First-principles data

[PBE+U] Cs₂MnAs₂O₇ in Cc: cell volume per atom = 22.7 A^3/atom
[PBEsol] Fe3Co3Si2 in R3m: cell volume per atom = 10.8 A^3/atom
[LDA] IrAl₄ in C2/m, external pressure of 10 GPa: cell volume per atom = 13.7 A^3/atom
[PET-MAD-S 1.6 (machine-learned potential)] simple cubic Sb: cell volume per atom = 29.3 A^3/atom; vs measured: volume = 31.55 Å³/atom (diffraction)
[PET-OMat-S (machine-learned potential)] HfTi2 in C2/m, -1.2% uniaxial strain along [001]: cell volume per atom = 19.0 A^3/atom
[PET-OMat-S (machine-learned potential)] BaZnCO₃F₂ in P6₃/m: cell volume per atom = 13.3 A^3/atom; vs measured: volume = 12.56 Å³/atom (diffraction)
[PBEsol] delta′-NbN in P63/mmc, +3% uniaxial strain along [0001]: cell volume per atom = 10.6 A^3/atom; vs measured: unstrained NbN (P63/mmc): volume = 10.55 Å³/atom (diffraction)
[PET-OMat-S (machine-learned potential)] ZrVN₂ in R3̄m, external pressure of 2 GPa: cell volume per atom = 10.4 A^3/atom
[PBE] MoO₂ in I4/m: cell volume per atom = 14.5 A^3/atom; vs measured: MoO2 (P21/c): volume = 10.83 Å³/atom (diffraction)
[r²SCAN+D3(BJ)] cubic RbZnF₃: cell volume per atom = 13.7 A^3/atom; vs measured: RbZnF3 (P63/mmc): volume = 14.50 Å³/atom (diffraction)
[MACE-MPA-0 (machine-learned potential)] Si₄GeCSn₂ in Cm, +1.5% isotropic strain within the (001) plane: cell volume per atom = 21.5 A^3/atom
[PET-MAD-S 1.6 (machine-learned potential)] PbBF₄I in F4̄3m: cell volume per atom = 17.2 A^3/atom
[SevenNet-l3i5 (machine-learned potential)] HfMoSi in Pnma, +4.5% biaxial strain in the (001) plane: cell volume per atom = 17.4 A^3/atom
[PBE+D3(BJ)] SiPCl in P1, [001] axis strained uniaxially by -0.8% (remark: doubtful: it relaxed to a cell whose proportions differ from the given one's by over 8%): cell volume per atom = 25.3 A^3/atom
[LDA] NiAlF₅ in Immm: cell volume per atom = 10.8 A^3/atom
[r2SCAN] cubic CsO₄Cl in F4̄3m, [110] axis strained uniaxially by +0.5%: cell volume per atom = 20.2 A^3/atom; vs measured: unstrained CsO4Cl (F-43m): volume = 21.01 Å³/atom (diffraction)
[PBEsol] Sn₃GeSi₂N₈ in Pm, -1.5% isotropic strain within the (010) plane: cell volume per atom = 13.3 A^3/atom
[r2SCAN] Sr₂TiRuO₆ in P4/mmm, +1.2% isotropic strain within the (100) plane: cell volume per atom = 12.3 A^3/atom
[LDA] SnSi₅ in P3m1: cell volume per atom = 21.8 A^3/atom
[optB88-vdW] Hf3GeO8 in P-43m: cell volume per atom = 10.7 A^3/atom
[PBE] LaRhO₃ in R3̄c: cell volume per atom = 12.6 A^3/atom; vs measured: LaRhO3 (Pnma): volume = 12.43 Å³/atom (294 K, diffraction)
[SevenNet-0 (machine-learned potential)] tetragonal PbTiO₃ in P4mm, [001] axis strained uniaxially by -1.5%: cell volume per atom = 14.1 A^3/atom; vs measured: unstrained PbTiO3 (P4mm): volume = 12.67 Å³/atom (158 K, diffraction)
[PBEsol] ZrSiO₄ in F4̄3m: cell volume per atom = 23.4 A^3/atom; vs measured: ZrSiO4 (I41/amd): volume = 10.95 Å³/atom (diffraction)
[r2SCAN] Mn3Ge in Pm-3m (remark: doubtful): cell volume per atom = 13.5 A^3/atom
[PBE] Zr2Ga in I4/mcm: cell volume per atom = 20.5 A^3/atom; vs measured: volume = 20.39 Å³/atom (diffraction)
[Stillinger-Weber (force field)] Zn₂STe in P3m1, external pressure of 0.5 GPa: cell volume per atom = 24.2 A^3/atom
[SevenNet-l3i5 (machine-learned potential)] CoNi₃Cu₂Sn₆ in P3̄m1: cell volume per atom = 17.8 A^3/atom
[PBE] HfZrSi2O8 in I-4m2, +1% biaxial strain in the (110) plane: cell volume per atom = 11.2 A^3/atom
[rev-vdW-DF2] Mo₄Se₇Te in Cm, [001] axis strained uniaxially by -1%: cell volume per atom = 21.0 A^3/atom
[PET-OMAD-S (machine-learned potential)] SiHfSe₄ in Cmmm: cell volume per atom = 22.8 A^3/atom
[PBEsol] paraelectric hexagonal YGaO₃, external pressure of 3 GPa: cell volume per atom = 12.1 A^3/atom
[rSCAN] Ta₃Nb₃C₂As₄ in P3̄m1: cell volume per atom = 15.4 A^3/atom